Simulation summary

ZnCd$_{2}$Cl$_{6}$ [C2/m], (010) biaxial strain, ε = -0.8% by PBE+D3(BJ) => lattice constant a 11.80 Å, lattice constant b 3.769 Å, lattice constant c 10.36 Å, density 3.935 g/cm³, mean distance to the nearest neighbour 2.546 Å, shortest distance from Cd to its first shell of neighbours 2.617 Å
α-GeSe [Pnma], -1% biaxial strain in the (100) plane by rev-vdW-DF2 => lattice constant a 11.11 Å, lattice constant b 3.859 Å, lattice constant c 4.328 Å, density 5.427 g/cm³, mean distance to the nearest neighbour 2.587 Å, shortest distance from Ge to its first shell of neighbours 2.587 Å; vs observed: GeSe (Pnma): a = 10.82, b = 3.85, c = 4.4 Å (diffraction, on the paper's own axes); unstrained GeSe (orthorhombic, Pnma): density 5.52 g/cm³
Ga3Al2P5 [R3m] by PBE => lattice constant a 3.894 Å, lattice constant c 47.68 Å, density 3.326 g/cm³, mean distance to the nearest neighbour 2.382 Å
SnGeSi$_{4}$ [Imm2] by PBEsol => lattice constant a 3.987 Å, lattice constant b 3.993 Å, lattice constant c 17.02 Å, density 3.721 g/cm³, mean distance to the nearest neighbour 2.420 Å
AlGa$_{3}$Zn$_{2}$O$_{8}$ [R-3m], (0001) biaxial strain, ε = -0.75% by PBEsol => lattice constant a 5.833 Å, lattice constant c 14.35 Å, density 5.829 g/cm³, mean distance to the nearest neighbour 1.947 Å, shortest distance from Zn to its first shell of neighbours 1.960 Å, longest distance from Zn to its first shell of neighbours 1.961 Å
In2AlGaO6 [R3], +1.6% biaxial strain in the (0001) plane by PBEsol => lattice constant a 5.316 Å, lattice constant c 13.56 Å, density 6.339 g/cm³, mean distance to the nearest neighbour 1.991 Å, shortest distance from Ga to its first shell of neighbours 1.990 Å, longest distance from Ga to its first shell of neighbours 2.100 Å
BiSbTe$_{3}$ [C2/m], ordered C2/m structure with 56% unlike-atom pairs by PBE+D3(BJ) => lattice constant a 20.16 Å, lattice constant b 4.319 Å, lattice constant c 7.492 Å, density 7.322 g/cm³, mean distance to the nearest neighbour 3.038 Å, β of the conventional cell 97.08 °
Fe$_{2}$BaS$_{3}$ [Cmcm], under uniaxial strain of -0.75% in the [100] direction by PBE (remark: doubtful) => lattice constant a 8.689 Å, lattice constant b 10.76 Å, lattice constant c 5.183 Å, density 4.734 g/cm³, mean distance to the nearest neighbour 2.349 Å, shortest distance from Fe to its first shell of neighbours 2.168 Å; vs observed: Fe2BaS3 (orthorhombic two-leg ladder structure, Cmcm): a = 8.778, b = 11.233, c = 5.288 Å (single crystal, 300 K, single-crystal X-ray diffraction, on the paper's own axes)
Na4V7NiO16 [Pm] by PBE+U => lattice constant a 9.117 Å, lattice constant b 3.024 Å, lattice constant c 10.79 Å, β of the conventional cell 90.40 °
AlN, under 2.5 GPa pressure by PBEsol => lattice constant a 3.103 Å, lattice constant c 4.966 Å, density 3.287 g/cm³, mean distance to the nearest neighbour 1.885 Å, shortest distance from N to its first shell of neighbours 1.885 Å, longest distance from N to its first shell of neighbours 1.897 Å; vs observed: AlN (hexagonal, P63mc) at ambient pressure: density 3.26 g/cm³ (theoretical); AlN (wurtzite, P63mc) at ambient pressure: a = 3.111, c = 4.979 Å
InB$_{2}$AlP$_{4}$ [Amm2], under uniaxial strain of +1% in the [001] direction by PBEsol => lattice constant a 3.503 Å, lattice constant b 7.008 Å, lattice constant c 21.70 Å, density 3.582 g/cm³, mean distance to the nearest neighbour 2.134 Å, shortest distance from B to its first shell of neighbours 2.025 Å
Pt2Ni6GeSi7 [Pm], at 5 GPa by PBE => lattice constant a 5.276 Å, lattice constant b 3.402 Å, lattice constant c 11.46 Å, density 8.169 g/cm³, mean distance to the nearest neighbour 2.310 Å, shortest distance from Ni to its first shell of neighbours 2.226 Å